Computed values

trigonal RbLiZrF6 (space group P312, #149) by SCAN0 => volume per atom 16.8 Å^3/atom
monoclinic MgP4 (space group P21/c, #14), at 10 GPa by DFT-PBEsol => volume per atom 17.1 Å^3/atom; vs lab value: MgP4 (P21/c) at ambient pressure: volume = 19.46 Å³/atom (diffraction)
tetragonal Cs2SeI4 (space group I4/mmm, #139) by DFT-PBEsol => volume per atom 49.4 Å^3/atom
tetragonal TiNb2Pt (space group P42/mmc, #131) by PET-OMat-S (machine-learned potential) => volume per atom 17.1 Å^3/atom
Ag4Se3 (space group I41/amd) by MACE-MPA-0 (machine-learned potential) => volume per atom 28.9 Å^3/atom
orthorhombic Ru2Cu2Co (space group Immm, #71) by DFT-r2SCAN => volume per atom 12.6 Å^3/atom
tetragonal LaCoAl5 (space group P4/mmm, #123), at 1.5 GPa by DFT-r2SCAN => volume per atom 18.1 Å^3/atom
tetragonal RuCu2Al4 (space group I4/mmm, #139) by DFT (LDA) => volume per atom 14.1 Å^3/atom
cubic Si4GeC3 (space group P-43m, #215), (001) in-plane biaxial strain of -0.8% by PET-MAD-S 1.6 (machine-learned potential) => volume per atom 12.4 Å^3/atom
tetragonal Hf2Ti2AsSb (space group I4mm, #107) by PET-OMAD-S (machine-learned potential) => volume per atom 18.3 Å^3/atom
trigonal GeGaSbS (space group P3m1, #156) by PBEsol+D3(BJ) (remark: doubtful: it relaxed to a cell whose proportions differ from the given one's by over 8%) => volume per atom 23.7 Å^3/atom
AgGaSeTe (space group Cc), at 3 GPa by PBEsol+D3 (remark: doubtful: this method may have relaxed the cell to another structure than the given one) => volume per atom 24.7 Å^3/atom
orthorhombic Ti3Si (space group Cmcm, #63) by PET-OMat-S (machine-learned potential) => volume per atom 15.6 Å^3/atom
monoclinic Cd6SeTe3S2 (space group C2, #5) by PET-MAD-S 1.6 (machine-learned potential) => volume per atom 24.7 Å^3/atom
Cu3Au-type NbIr3, (001) in-plane biaxial strain of +1.5% by SCAN => volume per atom 14.6 Å^3/atom; vs lab value: unstrained NbIr3 (Pm-3m): volume = 14.75 Å³/atom (diffraction)
rhombohedral YPdAg4 (space group R3m, #160) by DFT-HSE06 => volume per atom 19.2 Å^3/atom
tetragonal ZrTi3Zn4 (space group P4mm, #99) by DFT-PBEsol => volume per atom 15.8 Å^3/atom
monoclinic Mg3Zn3S2TeSe3 (space group Cm, #8) by DFT-PBEsol => volume per atom 23.9 Å^3/atom
hexagonal FeGe (space group P6/mmm, #191) by DFT-HSE06 => volume per atom 15.6 Å^3/atom; vs lab value: FeGe (P213): volume = 12.89 Å³/atom (diffraction)
tetragonal Ag2Pt5 (space group I4/mmm, #139) by DFT-HSE06 => volume per atom 15.7 Å^3/atom
tetragonal B2PAs (space group P-4m2, #115) by rMS-RPBEl => volume per atom 12.8 Å^3/atom
orthorhombic ScRhCuAu (space group Pmmm, #47) by DFT-PBEsol => volume per atom 14.9 Å^3/atom
monoclinic Ag2ScPd2 (space group C2/m, #12) by r2SCAN-L => volume per atom 17.1 Å^3/atom
SrHfV2O8 (space group C2/m), +0.75% uniaxial strain along [001] by vdW-DF2 => volume per atom 16.3 Å^3/atom